compound & space group & system & theory & remark & volume [Å³ per atom] & experimental value \\
\hline
In$_{4}$Pd$_{3}$ & R$\bar{3}$m & - & GGA-PBEsol & - & 20.7 & - \\
BrF$_{2}$Na & R$\bar{3}$m & -1.2% (0001) biaxial strain & HSE & - & 18.2 & - \\
W5Sn & Cmmm & - & SOGGA & - & 16.2 & - \\
Hf$_{3}$Mn$_{2}$Si$_{4}$ & C2/m & +1.5% (001) biaxial strain & r²SCAN & - & 15.4 & - \\
BrI$_{5}$Rb$_{2}$V & I4mm & - & r²SCAN & - & 39.6 & - \\
Ba5V5O14 & P-3m1 & at 8 GPa & PET-OMat-S (machine-learned potential) & - & 14.1 & - \\
CsKMgPb & Ama2 & - & r²SCAN & - & 44.9 & - \\
chalcopyrite MgSiP2 & I-42d & -0.5% uniaxial strain along [100] & GGA-PBEsol & - & 20.7 & unstrained MgSiP2 (I-42d): volume 20.65 Å³/atom (diffraction) \\
ordered Hg$_{0.75}$Zn$_{0.25}$S$_{0.5}$Se$_{0.5}$ & Cmm2 & - & Stillinger-Weber (force field) & - & 25.2 & - \\
Hg4ZnSeTe4 & I-4m2 & +1% biaxial strain in the (001) plane & PET-OMAD-S (machine-learned potential) & - & 32.2 & - \\
Sn3SeSTe & C2/c & - & r²SCAN & - & 28.0 & - \\
Cu$_{2}$MoPt$_{3}$ & P4/mmm & -0.5% (001) biaxial strain & GGA-PBEsol & - & 13.7 & - \\
Bi$_{2}$SbTe$_{3}$ & P$\bar{3}$m1 & under uniaxial strain of -4.5% in the [0001] direction & r²SCAN+D3(BJ) & - & 33.3 & - \\
Cs$_{2}$F$_{6}$Fe & P$\bar{3}$m1 & magnetic moments reversed on every other (10$\bar{1}$0) plane & GGA-PBEsol & - & 17.8 & - \\
Al$_{2}$InO$_{6}$Sc & P$\bar{3}$m1 & - & MACE-MPA-0 (machine-learned potential) & - & 10.9 & - \\
BiCl$_{6}$InLi$_{2}$ & R$\bar{3}$ & - & HSE & - & 29.4 & - \\
CuIn3 & Pm-3m & - & GGA-PBEsol & - & 21.2 & - \\
α-O$_{2}$Pb & Pbcn & under 6 GPa pressure & GGA-PBEsol & - & 12.9 & O2Pb (Pbcn) at ambient pressure: volume 13.49 Å³/atom (diffraction) \\
CGaNbZr & P$\bar{6}$m2 & P$\bar{6}$m2 atomic arrangement with 33% mixed pairs & r²SCAN+rVV10 & - & 15.4 & - \\
Pd3Ge & Fm-3m & - & MS2 & - & 14.5 & - \\
As$_{3}$GaIn$_{5}$Sb$_{3}$ & Pmm2 & under uniaxial strain of +1.2% in the [100] direction & PET-OMat-S (machine-learned potential) & - & 32.1 & - \\
Ta3Ag & Cmmm & at 8 GPa & HSE & - & 17.1 & - \\
chalcopyrite AgAlS2 & I-42d & +2% biaxial strain in the (100) plane & AM05 & - & 21.1 & unstrained AgAlS2 (I-42d): volume 20.80 Å³/atom (diffraction) \\
Al2AgCu4 & R3m & - & r²SCAN & - & 13.4 & - \\
Br$_{5}$Cs$_{2}$Ni & P4/mmm & - & r²SCAN+rVV10 & - & 35.5 & - \\
BaPb$_{2}$ & Pnma & - & PET-OMat-S (machine-learned potential) & - & 39.5 & - \\
CNi$_{3}$ & P6$_{3}$22 & +2.25% (10$\bar{1}$0) biaxial strain & PET-MAD-S 1.6 (machine-learned potential) & - & 9.8 & - \\
AlLaSe$_{2}$ & Cm & - & SCAN+rVV10 & - & 24.8 & - \\
CrCo2Ni9 & P4/mmm & - & MEAM (force field) & - & 11.0 & - \\
InPd$_{5}$Zr$_{4}$ & P4/mmm & - & MACE-MPA-0 (machine-learned potential) & - & 18.9 & - \\
AuS & P2$_{1}$/c & - & AM05 & doubtful: it relaxed to a cell whose proportions differ from the given one's by over 8% & 19.3 & - \\
BrCl$_{14}$P$_{3}$ & I4/m & - & r²SCAN & - & 26.4 & - \\